DFT results

* lead selenide PbSe, 2D sheet: DFT-LDA (remark: without LO-TO splitting) highest zone-center phonon 176 cm-1
* cubic rubidium molybdenum indium fluoride RbMoIn₂F₆ (Fm3̄m): DFT (PBE) magnetic moment 0.3 μB/atom
* In7NP6 (Imm2), +3.6% shear strain between [010] and [001]: DFT (PBEsol) energy relative to the unstrained cell 4.253 meV/atom, shear stress 1.593 GPa
* delafossite YCuO2 (R-3m): GW (G0W0 from PBE) calculated band gap 3.7 eV [measured: YCuO2 (phase not stated): optical gap 3.5 eV]
* tetragonal W-Mo compound W₇Mo (P4̄m2), uniaxially strained by -0.8% along [001]: EAM (force field) energy relative to the unstrained cell 1.475 meV/atom, uniaxial stress, positive in tension -3.560 GPa
* rhombohedral strontium zirconium antimonide SrZrSb₂ (R3̄m): PET-MAD-S 1.6 (machine-learned potential) formation energy -1.0 eV/atom
* spinel Co₂NiS₄, under biaxial strain of +1.5% in the (001) plane: CHGNet 0.3.0 (machine-learned potential) energy relative to the unstrained cell 1.209 meV/atom, mean in-plane stress, positive in tension 0.925 GPa
* NaSrIn3P4 (P-43m): DFT (PBE) (remark: doubtful: the gap is so narrow that the bands may be inverted) hole mass (harmonic mean over directions) 0.153 m_e
* tetragonal barium selenide BaSe₃ (P4̄2₁m), uniaxially strained by -1.5% along [100]: DFT (PBEsol) calculated band gap 0.9 eV [measured: unstrained BaSe3 (P-421m): band gap 1.6 eV (powder, optical absorption edge)]
* cubic NbSrO₃, under biaxial strain of +1.5% in the (110) plane: DFT (PBE) density 5.571 g/cm³, mean distance to the nearest neighbour 2.199 Å, shortest distance from Sr to its first shell of neighbours 2.834 Å, longest distance from Sr to its first shell of neighbours 2.915 Å, strain normal to the (110) plane -1.304 %
* cubic lanthanum zirconium oxide La₂Zr₂O₇ (Fd3̄m), uniaxially strained by -1% along [110]: PET-MAD-S 1.6 (machine-learned potential) volume 14 Å³/atom [measured: unstrained La2Zr2O7 (Fd-3m): volume 14.35 Å³/atom (diffraction)]
* Zn2InGaO5 (P63/mmc), +3% biaxial strain in the (0001) plane: HSE06@PBE calculated smallest direct gap 3.063 eV [measured: unstrained Zn2InGaO5 (P63/mmc): band gap 3.23 eV (powder, optical gap)]
* cubic Mo-Co compound MoCo₃ (Pm3̄m): DFT (PBE) elastic Debye temperature 562.8 K
* Pt3Hg (Pm-3m), +0.8% biaxial strain in the (111) plane: DFT (PBEsol) volume 16 Å³/atom
* Ba2CaWS6 (I4/m): DFT (PBE) calculated smallest direct gap 0.548 eV
* trigonal tin carbide SnC (P3m1): DFT (PBE) calculated smallest direct gap 0.680 eV
* orthorhombic tantalum niobium phosphide TaNb₂P₃ (Fdd2): DFT (PBEsol) density 8.194 g/cm³, mean distance to the nearest neighbour 2.515 Å, lattice constant a 4.691 Å, lattice constant b 14.07 Å, lattice constant c 11.29 Å
* cubic Cr-Co-Pb compound Cr₂CoPb (Fm3̄m): DFT (PBE) volume 16 Å³/atom
* hexagonal nickel germanide Ni₂Ge (P6₃/mmc): TPSS density of states within about 0.2 eV of the Fermi level 0.626 states/eV per atom
* Ge, 2D sheet: GFN1-xTB (tight binding) density of states within about 0.2 eV of the Fermi level 0.112 states/eV per atom, mean in-plane Young's modulus of the sheet 48.60 N/m
* cubic perovskite SnPbO₃: r2SCAN meta-GGA volume 14 Å³/atom [measured: SnPbO3 (Fd-3m): volume 15.39 Å³/atom (diffraction)]
* SrCaMoWO8 (I-4), +3% biaxial strain in the (001) plane, other dimensions held: DFT (PBE) (remark: doubtful) hole mass (harmonic mean over directions) 2.916 m_e
* rhombohedral TiMg₂SiO₆ (R3), under biaxial strain of +0.8% in the (101̄0) plane: rigid-ion Morse (force field) energy relative to the unstrained cell 1.233 meV/atom, mean in-plane stress, positive in tension 2.449 GPa
* Ga4AlP2As3 (R3m): DFT-LDA hole mass (harmonic mean over directions) 0.160 m_e